{"formula": "ZnLaO2", "sg": "P-1", "xc": "DFT-r2SCAN", "density [g/cm^3]": 5.45, "energy above the convex hull of competing phases [meV atom⁻¹]": 142, "cohesion energy [eV per atom]": 5.34}
{"formula": "Ir3La5", "sg": "R-3m", "xc": "DFT-r2SCAN", "remark": "the magnetic order is undecided", "net magnetization [μB per atom]": 0.08}
{"formula": "SnGaV2", "sg": "I4/mcm", "xc": "DFT-r2SCAN", "net magnetization [μB per atom]": 0.00}
{"formula": "PtRh11CrMo3", "sg": "Pmm2", "xc": "DFT-r2SCAN", "shear modulus [GPa]": 132, "elastic modulus [GPa]": 341}
{"formula": "IrOs4Ta2ScB2", "sg": "P4/mbm", "xc": "DFT-r2SCAN", "cell volume per atom [Å³/atom]": 13.6}
{"formula": "Li5AlSe4", "sg": "P-42m", "xc": "DFT-r2SCAN", "density [g/cm^3]": 3.16, "energy above the convex hull of competing phases [meV atom⁻¹]": 89, "cohesion energy [eV per atom]": 3.43}
{"formula": "AlZn3Sb3", "sg": "P42/nmc", "xc": "r²SCAN+rVV10", "cell volume per atom [Å³/atom]": 25.9}
{"formula": "VSnPt2Se6", "sg": "P1", "xc": "r²SCAN+rVV10", "cell volume per atom [Å³/atom]": 21.4}
{"formula": "(010) GaTi4B6 surface", "sg": "Cmmm", "xc": "DFT-r2SCAN", "WF [eV]": 4.04}
{"formula": "TaZnN2", "sg": "P21/m", "xc": "DFT-r2SCAN", "cell volume per atom [Å³/atom]": 13.0}
{"formula": "(11-20) Al4Cr4V3Nb surface", "sg": "P-3m1", "xc": "DFT-PBEsol", "WF [eV]": 4.63}
{"formula": "MnWO4(SeO3)", "sg": "P-3", "xc": "r²SCAN+U+rVV10", "remark": "the magnetic order is undecided", "net magnetization [μB per atom]": 0.30}
{"formula": "RbNiO2", "sg": "I-42d", "xc": "DFT-HSE06", "theoretical smallest direct band-gap energy E_g,dir [eV]": 3.27}
{"formula": "InNi2Ti2", "sg": "P4/mbm", "case": "double counting: fixed, bands: pbesol, kelvin: 600", "xc": "PBEsol+DMFT at 600 K with a fixed double counting, paramagnetic", "DMFT gap in the paramagnetic phase [eV]": 0.0, "mass enhancement m*/m from DFT+DMFT": 1.20, "Sommerfeld coefficient γ per formula unit from DMFT [mJ/(mol K²)]": 8.6, "largest long-lived local moment along one axis in paramagnetic DMFT [μ_B]": 0.11, "largest instantaneous local magnetic moment along one axis from DMFT [μ_B]": 1.63}
{"formula": "NaRbO", "sg": "P4/nmm", "xc": "the relaxation of a second structure type (r²SCAN)", "theoretical Kohn–Sham gap change on transformation to the half-Heusler phase [eV]": -1.13, "relative change in volume on going to the half-Heusler phase [%]": 15.5}
{"formula": "Rh2TiYH12", "sg": "R-3m", "xc": "DFT-r2SCAN", "largest atomic magnetic moment [μ_B]": 0.28, "saturation magnetization [T]": 0.05, "absolute DOS spin polarization at E_F [%]": 22, "energy change from FM to the most stable non-FM ordering [meV per magnetic atom]": 8}
{"formula": "BeCoMn2", "sg": "P42/mnm", "xc": "DFT-r2SCAN", "density [g/cm^3]": 6.50, "energy above the convex hull of competing phases [meV atom⁻¹]": 136, "cohesion energy [eV per atom]": 3.86, "DOS at E_F [per eV per atom]": 0.35}
{"formula": "molybdenum dinitride", "sg": "P63/mmc", "xc": "DFT-r2SCAN", "density [g/cm^3]": 7.23, "energy above the convex hull of competing phases [meV atom⁻¹]": 36}
{"formula": "Mo2N3", "sg": "P-62m", "xc": "DFT-r2SCAN", "net magnetization [μB per atom]": 0.00}
{"formula": "AgIr2O5", "sg": "P2/m", "xc": "DFT-r2SCAN", "cell volume per atom [Å³/atom]": 11.4}
{"formula": "MnTe", "sg": "P-3m1", "lab value": "MnTe (P63/mmc): volume = 24.89 Å³/atom (diffraction)", "xc": "r²SCAN+rVV10", "cell volume per atom [Å³/atom]": 30.0}
{"formula": "Be4ZnMgN4", "sg": "P2/m", "xc": "DFT-r2SCAN", "bulk elastic modulus [GPa]": 205}
{"formula": "ZrAsP", "sg": "Pnma", "xc": "r²SCAN+rVV10", "heat of formation [eV per atom]": -1.02}
{"formula": "Zn2SnSe4", "sg": "I-42m", "case": "light: 520, lifetime: 1, gap: HSE06, bands: semilocal", "xc": "HSE06, with r²SCAN's spin-orbit correction", "theoretical energy gap of the cell's light-absorbing material [eV]": 1.96}
{"formula": "ZrAl2O5", "sg": "P-1", "xc": "AFQMC on cohesion (against r²SCAN)", "auxiliary-field quantum Monte Carlo correction to the cohesive energy [eV per atom]": 0.03}
{"formula": "Al2FeTa", "sg": "C2/m", "xc": "DFT-r2SCAN", "net magnetization [μB per atom]": 0.04}
{"formula": "Mn5Mo3Hf4", "sg": "P-6m2", "case": "double counting: fixed, kelvin: 600", "xc": "PBEsol+DMFT at 600 K with a fixed double counting, paramagnetic", "DMFT gap in the paramagnetic phase [eV]": 0.0, "mass enhancement m*/m from DFT+DMFT": 2.70, "Sommerfeld coefficient γ per formula unit from DMFT [mJ/(mol K²)]": 141.1, "DMFT local moment m_loc on long timescales [μ_B]": 1.70, "DMFT local moment μ_loc (instantaneous) [μ_B]": 2.65}
{"formula": "ScCuSn", "sg": "F-43m", "case": "(100) surface", "xc": "DFT-r2SCAN", "WF [eV]": 3.77}
{"formula": "BiIr5", "sg": "P4/nmm", "xc": "DFT-r2SCAN", "heat of formation [eV per atom]": 0.04}
{"formula": "Co3N", "sg": "P6322", "xc": "DFT-r2SCAN", "cell volume per atom [Å³/atom]": 9.7}
{"formula": "(01-11) molybdenum mononitride surface", "sg": "P3m1", "xc": "DFT-r2SCAN", "surface energy per unit area [J m-2]": 2.24}
{"formula": "InCr4GeC2", "sg": "P63/mmc", "xc": "DFT-r2SCAN", "net magnetization [μB per atom]": 0.02}